{"formula": "orthorhombic Ta4Pt", "sg": "Fmmm, #69", "xc": "HISS", "calculated band gap [eV]": 0.00}
{"formula": "orthorhombic ordered Ge0.75Si0.25", "sg": "Pmma, #51", "case": "-1.5% isotropic strain within the (010) plane", "xc": "rVV10", "calculated band gap [eV]": 0.16}
{"formula": "Mg3CdO4", "sg": "P-6m2", "case": "on the lattice of Mg3ZnO4", "xc": "HSE06 hybrid DFT", "calculated band gap [eV]": 3.30}
{"formula": "rhombohedral manganous oxide", "sg": "R3m, #160", "case": "using the CoO cell parameters", "xc": "HSE06 hybrid DFT", "remark": "doubtful", "calculated band gap [eV]": 1.34, "expt.": "unstrained MnO (Fm-3m): band gap 3.7 eV"}
{"formula": "orthorhombic HfAgPtPd", "sg": "Pmmm, #47", "xc": "r2SCAN meta-GGA", "calculated band gap [eV]": 0.00}
{"formula": "monoclinic ordered NbAs0.25P0.75", "sg": "C2, #5", "case": "(001) plane strained biaxially by +1.5%, remaining dimensions unchanged", "xc": "HSE12s", "calculated band gap [eV]": 0.00}
{"formula": "V5WC3", "sg": "P3m1", "case": "on the lattice of Nb5WC3", "xc": "HSE06 hybrid DFT", "calculated band gap [eV]": 0.00}
{"formula": "trigonal In2AlNAs2", "sg": "P3m1, #156", "xc": "BLYP", "calculated band gap [eV]": 0.00}
{"formula": "trigonal Ti3S2Te4", "sg": "P3m1, #156", "case": "pressurized to 6 GPa", "xc": "r2SCAN meta-GGA", "calculated band gap [eV]": 0.00}
{"formula": "TiS3", "sg": "Cmcm", "case": "+0.75% biaxial strain in the (010) plane", "xc": "MGGAC", "calculated band gap [eV]": 0.65, "expt.": "unstrained TiS3 (P21/m): band gap 1.3 eV"}
{"formula": "tetragonal Li3SbSe4", "sg": "I-42m, #121", "xc": "HSE06 hybrid DFT", "calculated band gap [eV]": 2.47}
{"formula": "trigonal ordered Zr0.5Ti0.5SSe", "sg": "P3m1, #156", "xc": "r²SCAN+rVV10", "calculated band gap [eV]": 0.35}
{"formula": "PtB", "sg": "P-3m1", "xc": "r2SCAN meta-GGA", "calculated band gap [eV]": 0.00}
{"formula": "tetragonal ordered Sc0.5Al0.5N", "sg": "I4_1/amd, #141", "xc": "WC", "calculated band gap [eV]": 0.88}
{"formula": "orthorhombic Sr3SSe2", "sg": "Immm, #71", "xc": "evGW0@PBEsol", "calculated band gap [eV]": 3.66}
{"formula": "tetragonal ordered Cs0.5Rb0.5CaAs0.5Sb0.5", "sg": "P4mm, #99", "xc": "HSE06 hybrid DFT", "calculated band gap [eV]": 2.12}
{"formula": "monoclinic ordered SrZn0.5Cd0.5OTe", "sg": "Cm, #8", "xc": "DFT (PBEsol)", "calculated band gap [eV]": 1.48}
{"formula": "tetragonal RuAl2", "sg": "I4/mmm, #139", "case": "-1.5% axial strain in the [110] direction", "xc": "GAM", "calculated band gap [eV]": 0.00, "expt.": "unstrained RuAl2 (Fddd): band gap 0.3 eV (polycrystal, 95% dense, Arrhenius fit of resistivity above 500 K)"}
{"formula": "rhombohedral ordered CdS0.75Se0.125Te0.125", "sg": "R3m, #160", "case": "+1% axial strain in the [0001] direction", "xc": "HSE06 hybrid DFT", "calculated band gap [eV]": 0.49}
{"formula": "InGaN2", "sg": "I-42d", "xc": "GW (G₀W₀@r²SCAN)", "calculated band gap [eV]": 1.28, "expt.": "In0.5Ga0.5N (alloy, wurtzite, P63mc): band gap 1.75 eV (film, 295 K, optical absorption)"}
{"formula": "tetragonal InAl2P3", "sg": "I-4m2, #119", "case": "+3% axial strain in the [001] direction", "xc": "DSH", "calculated band gap [eV]": 2.24}
{"formula": "RuGa2", "sg": "Fddd", "case": "at 9 GPa", "xc": "HSE03", "calculated band gap [eV]": 0.48, "expt.": "RuGa2 (Fddd) at ambient pressure: band gap 0.42 eV (thermal gap)"}
{"formula": "cubic Mg3La", "sg": "Pm-3m, #221", "xc": "HSEsol", "calculated band gap [eV]": 0.00, "expt.": "Mg3La (Fm-3m): band gap 0 eV (a metal, no gap)"}
{"formula": "trigonal InCdBiCl6", "sg": "P312, #149", "xc": "DD-r²SCANH", "calculated band gap [eV]": 4.79}
{"formula": "orthorhombic Mg4NiRh", "sg": "Cmmm, #65", "case": "-1% isotropic strain within the (010) plane", "xc": "HISS", "calculated band gap [eV]": 0.00}
{"formula": "monoclinic Ba2PbSnSe3S", "sg": "Pm, #6", "case": "-1% axial strain in the [001] direction", "xc": "DD-r²SCANH", "calculated band gap [eV]": 2.15}
{"formula": "rhombohedral AgCuF6", "sg": "R-3, #148", "case": "+1.2% isotropic strain within the (11-20) plane", "xc": "HSE06 hybrid DFT", "remark": "doubtful: two programs disagree under PBEsol", "calculated band gap [eV]": 2.43}
{"formula": "monoclinic Sn5GeSi3C3", "sg": "Cm, #8", "case": "+2% isotropic strain within the (010) plane", "xc": "HSE06 hybrid DFT", "calculated band gap [eV]": 0.00}
{"formula": "RbBa2TaO5", "sg": "Immm", "xc": "evGW0@r²SCAN", "calculated band gap [eV]": 4.80}
{"formula": "tetragonal CaY2InN", "sg": "P4/mmm, #123", "xc": "OFR2", "calculated band gap [eV]": 0.00}
{"formula": "rhombohedral zinc monosulfide", "sg": "R3m, #160", "case": "using the ZnSe cell parameters", "xc": "DFT-LDA", "calculated band gap [eV]": 1.31, "expt.": "unstrained ZnS (phase not stated): band gap 3.6 eV (bulk)"}
{"formula": "tetragonal ordered MgS0.8Te0.2", "sg": "I-4m2, #119", "case": "+1% isotropic strain within the (001) plane", "xc": "HISS", "calculated band gap [eV]": 3.00}